At the revPBE0 level, Hg4Zn2S3Se3 [P3m1] (-2.25% biaxial strain in the (0001) plane, other dimensions held) shows a calculated smallest direct gap of 1.125 eV.

According to DFT-HSE06, NaNO3 [Pmmn] has a calculated smallest direct gap of 5.246 eV.

As measured, HInO2 (Pmn21) has an optical gap of 3.7 eV (at an unstated temperature, by diffuse reflectance, on a powder). According to GLLB-SC, HInO₂ [R3m] has a calculated smallest direct gap of 4.568 eV.

According to CAM-B3LYP, ordered AlAs₀.₅Sb₀.₅ [R3m] has a calculated smallest direct gap of 3.804 eV.

According to MS-PBEl, ordered In₀.₅Ga₀.₅As₀.₂₅P₀.₅Sb₀.₂₅ [P2] has a calculated smallest direct gap of 0.147 eV.

At the WC level, Ag₂Ga₂GeO₆ [C2/m] shows a calculated smallest direct gap of 0.912 eV.

At the DD-r2SCANH level, Zn5STe4 [R3m] (+2.25% shear strain between [11-20] and [0001]) shows a calculated smallest direct gap of 1.668 eV.

Measurements on GaP0.5As0.5 (alloy, F-43m) find a smallest direct gap of 2.04 eV (polycrystal, 1e+17 carriers per cm³, 300 K, electroreflectance). According to GW (G0W0@HSE06), chalcopyrite Ga2PAs [I-42d] has a calculated smallest direct gap of 2.249 eV.

At the DFT-PBEsol level, MgAlGaSnAs4 [I-4] (at 4 GPa) shows a calculated smallest direct gap of 1.022 eV.

At the HSE06+D3(BJ) level, SnPtS₄ [P3̄m1] (pressure: 0.5 GPa) shows a calculated smallest direct gap of 2.237 eV.

As measured, unstrained CdSe (zincblende, F-43m) has a band gap of 1.67 eV. At the DFT-r2SCAN level, zinc-blende CdSe [F-43m] (+1.5% biaxial strain in the (111) plane) shows a calculated smallest direct gap of 0.907 eV.

According to DD-r2SCANH+SOC, BaAl₂Se₂Te₂ [Cccm] (-1% axial strain in the [100] direction) has a calculated smallest direct gap of 3.953 eV.

At the mTASK level, half-Heusler HfPtGe (+2.4% axial strain in the [001] direction) shows a calculated smallest direct gap of 1.668 eV.

According to evGW0@r2SCAN, ordered Ba₀.₅Ca₀.₅HfO₃ [Imm2] (at the lattice parameters of SrCaHf₂O₆) has a calculated smallest direct gap of 6.193 eV.

At the WC level, Na₂CaHfTe₄ [P2/m] (-1.6% (001) biaxial strain) (remark: doubtful: the gap is so narrow that the bands may be crossed or inverted) shows a calculated smallest direct gap of 0.101 eV.

Experiment gives unstrained MgSe (zincblende, F-43m) a band gap of 4.0 eV. According to DFT-PBEsol, rocksalt MgSe (+2.4% axial strain in the [001] direction) has a calculated smallest direct gap of 2.334 eV.

At the mBJ level, ZrGeO₄ [Cmmm] (-0.75% axial strain in the [100] direction) shows a calculated smallest direct gap of 2.914 eV.

At the DFT-PBEsol level, ordered Cs₀.₅Rb₀.₅AuBrF₂ [Cm] (at the lattice parameters of CsRbAu₂Cl₂F₄) (remark: doubtful) shows a calculated smallest direct gap of 0.966 eV.

According to optB86b-vdW, BaCaBeSb₂ [Cmc2₁] has a calculated smallest direct gap of 0.415 eV.

At the rVV10 level, F [R3̄m] (remark: doubtful: two programs disagree under rVV10) shows a calculated smallest direct gap of 2.165 eV.

According to B3LYP, KSbTe₂ [P4mm] has a calculated smallest direct gap of 1.071 eV.

At the DFT-HSE06 level, ordered In₀.₈Al₀.₂As₀.₈Sb₀.₂ [R3m] (sheared by +1.5% between the [11̄00] and [112̄0] axes) shows a calculated smallest direct gap of 0.469 eV, an energy relative to the unstrained cell of 0.681 meV/atom and a shear stress of 0.509 GPa.

According to DFT-HSE06, ordered AgCl₀.₇₅Br₀.₂₅ [I4̄2m] (+1.5% axial strain in the [001] direction) has a calculated smallest direct gap of 2.628 eV.

According to HSE03, GeSi₂C₃ [Cm] (+2% (001) biaxial strain) has a calculated smallest direct gap of 2.249 eV.